First-principles data

* HfZr₂SnO₈ (#111): DFT-LDA (remark: doubtful: it includes the strain energy of another functional's geometry) formation enthalpy -3.36 eV/atom
* Sc₂AlInSi₄O₁₄ (#5): DFT (PBEsol) formation enthalpy -2.95 eV/atom
* HfSnS₂Se₂ (#6): DFT-LDA (remark: doubtful: it includes the strain energy of another functional's geometry) formation enthalpy -0.90 eV/atom
* Sn₃Si₂Ge₁₁ (#6): r2SCAN+rVV10 formation enthalpy 0.07 eV/atom
* Sc2AlInGa2N6 (C2): SevenNet-l3i5 (machine-learned potential) formation enthalpy -0.77 eV/atom
* Ba2S3 (I41md): DFT (PBEsol) formation enthalpy -1.72 eV/atom
* TiGeSi (#15): DFT (PBEsol) (remark: doubtful: it includes the strain energy of another functional's geometry) formation enthalpy -0.57 eV/atom
* GeSiO₄ (#4): PBE+D3 (remark: doubtful: it includes the strain energy of another functional's geometry) formation enthalpy -2.13 eV/atom
* Na6ZnSe3S (P63mc): r2SCAN meta-GGA formation enthalpy -1.23 eV/atom
* β-tin-type indium monoantimonide: revPBE (remark: doubtful: it includes the strain energy of another functional's geometry) formation enthalpy 0.01 eV/atom [observed: InSb (zincblende, F-43m): formation enthalpy -29.3 kJ/mol (298 K)]
* Y2TaNbO8 (P-1): DFT (PBE) formation enthalpy -3.17 eV/atom
* delta-titanium(II) hydride: PET-OMAD-S (machine-learned potential) formation enthalpy -0.60 eV/atom [observed: formation enthalpy -130.3 kJ/mol (reaction calorimetry with H2 gas at 323 K)]